Calculations on Pd3Rh [Pm-3m, No. 221] with PET-OMAD-S (machine-learned potential) yield a transverse speed of sound in a polycrystal of 2.409 km/s and an elastic Debye temperature of 332.4 K.

With PBEsol, we obtain for silicon carbide (SiC) [P3m1, No. 156] ((0001) in-plane biaxial strain of -0.75%) a transverse speed of sound in a polycrystal of 7.332 km/s and an elastic Debye temperature of 1096 K. As measured, unstrained SiC (3-layer polytype, F-43m) has a Debye temperature of 1110 K (calorimetric, T→0 limit from published cryogenic heat capacities). As measured, unstrained SiC (phase not stated) has a transverse speed of sound of 7.2 km/s (ceramic, armour-grade tile, density 3.155 g/cm3, ultrasonic).

With PBEsol, we obtain for BAlP2 [P-4m2, No. 115] a transverse speed of sound in a polycrystal of 5.315 km/s and an elastic Debye temperature of 700.3 K.

Calculations on La2PTe [P4/mmm] with PBEsol yield a transverse speed of sound in a polycrystal of 2.497 km/s and an elastic Debye temperature of 267.3 K.

With PET-OMAD-S (machine-learned potential), we obtain for Zn3CdS4 [P-43m, No. 215] a transverse speed of sound in a polycrystal of 2.542 km/s and an elastic Debye temperature of 309.7 K.

With PBEsol, we obtain for ZnCdTe2 [P-4m2, No. 115] a transverse speed of sound in a polycrystal of 1.759 km/s and an elastic Debye temperature of 186.9 K.

Calculations on Li4ZnCd3As4 [P-43m, No. 215] with PET-OMAD-S (machine-learned potential) yield a transverse speed of sound in a polycrystal of 2.505 km/s and an elastic Debye temperature of 308.0 K.

With PBEsol, we obtain for Rb4I3Cl [Pm-3m] a transverse speed of sound in a polycrystal of 1.297 km/s and an elastic Debye temperature of 120.3 K.

Calculations on HfAl3B8 [P6/mmm] with PBEsol yield a transverse speed of sound in a polycrystal of 4.718 km/s and an elastic Debye temperature of 756.2 K.

With PET-OMAD-S (machine-learned potential), we obtain for HfTi3N4 [Pm-3m] a transverse speed of sound in a polycrystal of 4.415 km/s and an elastic Debye temperature of 678.8 K.

Calculations on Hg4SeS3 [P-43m, No. 215] with PBEsol yield a transverse speed of sound in a polycrystal of 1.393 km/s and an elastic Debye temperature of 157.3 K.

With PBEsol, we obtain for K4I3Cl [Pm-3m] a transverse speed of sound in a polycrystal of 1.508 km/s and an elastic Debye temperature of 145.6 K.